| Formula | Space group | Case | Functional | Result | experiment |
|---|---|---|---|---|---|
| BaPdTe | P-6m2 | - | rev-vdW-DF2 | minimum optical phonon frequency ω_min at the Γ point (imaginary modes negative) 37.36 1/cm | - |
| BiAlPAs | P-4m2 | - | HSE06 | minimum optical phonon frequency ω_min at the Γ point (imaginary modes negative) -90.45 1/cm | - |
| CaScSe2 | P4/mmm | - | r2SCAN | C13 19.26 GPa; C33 159.7 GPa; C44 34.79 GPa; ν_VRH 0.225; longitudinal wave speed cL in a polycrystal 5.381 km s⁻¹; polycrystalline transverse sound velocity 3.206 km s⁻¹ | - |
| Mg2SiO4 | Fd-3m | -3.6% (001) biaxial strain | PBEsol | theoretical minimum direct band gap 5.280 eV | unstrained Mg2SiO4 (forsterite, Pnma): band gap = 8.8 eV |
| sodium lead cadmium chloride Na2PbCdCl6 | R3 | - | SevenNet-l3i5 (machine-learned potential) | volume per atom 28 Å³ per atom | - |
| aluminum tin telluride Al2SnTe | I-42d | - | LDA | bulk modulus B 48 GPa | - |
| CGeSi6 | R3m | - | PET-MAD-S 1.6 (machine-learned potential) | E_f 0.2 eV per atom | - |
| magnesium vanadium oxide MgV2O6 | C2/m | - | r2SCAN | volume per atom 13 Å³ per atom | volume = 11.28 Å³/atom (diffraction) |